C4H8Cl2O (C2/c): theory against experiment

Volume: calculated: r²SCAN+rVV10 11.24 Å³/atom | expt.: 12.37 Å³/atom (200 K, diffraction)